Simulation summary

W2Se3Te in P21/m
functional: PBE+D3(BJ)
volume: 21.0 Å³ per atom

tetragonal lithium metaniobate (LiNbO₃) in P4mm, no. 99
functional: PBEsol
volume: 12.4 Å³ per atom
measured: LiNbO3 (R3c): volume = 10.61 Å³/atom (293 K, diffraction)

tetragonal CuNaSe in P4/nmm, no. 129
functional: r2SCAN
volume: 18.6 Å³ per atom
measured: volume = 19.11 Å³/atom (diffraction)

orthorhombic CGeMgSe in Pmm2, no. 25
functional: rSCAN
volume: 18.1 Å³ per atom

D019 AlZr₃
functional: EAM (force field)
volume: 22.3 Å³ per atom
measured: AlZr3 (Pm-3m): volume = 21.18 Å³/atom (diffraction)

monoclinic Al₆As₃P₂Sb in Cm, no. 8
functional: GFN1-xTB (tight binding)
volume: 22.0 Å³ per atom

monoclinic Ga₂InO₆Sc in Cm, no. 8
functional: PBE
volume: 12.3 Å³ per atom

orthorhombic CGe₄Si₂Sn₃ in Imm2, no. 44
functional: PET-OMat-S (machine-learned potential)
volume: 23.2 Å³ per atom